Calculated properties

In the lab, BiMnO3 (monoclinic distorted perovskite, C2/c) shows a saturation moment per atom of 0.72 μB (ceramic, 5 K, magnetometry). BiMnO3 (C2/c) (spins alternating (100) planes) was studied in TASK, where its net moment equals 0.2 μB per atom.

When unstrained Ba2FeMoO6 (Fm-3m) is measured, the saturation moment per atom is 0.372 μB (polycrystal, 10 K, SQUID magnetometry). Within r2SCAN, double perovskite barium iron molybdenum oxide (under biaxial strain of -1.6% in the (110) plane) is found to have a net moment of 0.4 μB per atom.

Within LDA, Co7Au2 (P-31m, no. 162) is found to have a net moment of 1.3 μB per atom.

Fe5Co2Ni (Cmm2) (+1% uniaxial strain along [100]) was studied in SOGGA, where its net moment equals 2.0 μB per atom.

Experimentally, Fe0.5Ni0.5 (alloy, Fm-3m) has a saturation moment per atom of 1.65 μB (magnetisation). Within r2SCAN+rVV10, L10 NiFe (P4/mmm, no. 123) is found to have a net moment of 1.8 μB per atom.

PdPt4Ni3 (I4/mmm) was studied in AM05, where its net moment equals 0.5 μB per atom.

Within N12, MnFeGe2 (P4/mmm) (-1.5% biaxial strain in the (100) plane) is found to have a net moment of 0.1 μB per atom.

Within WC, CsTlRuF6 (F-43m, no. 216) is found to have a net moment of 0.2 μB per atom.

Fe2Co (P-3m1, no. 164) (under biaxial strain of -1.2% in the (0001) plane) was studied in r2SCAN, where its net moment equals 2.4 μB per atom.

Within vdW-DF-cx, TiVPtSe6 (Cm) is found to have a net moment of 0.1 μB per atom.

MnCu14Ge (P4/mmm, no. 123) was studied in r2SCAN, where its net moment equals 0.3 μB per atom.

C14H24N2NiO15P4 (C2/c, no. 15) (under biaxial strain of +1% in the (001) plane) was studied in rVV10, where its net moment equals 0.0 μB per atom.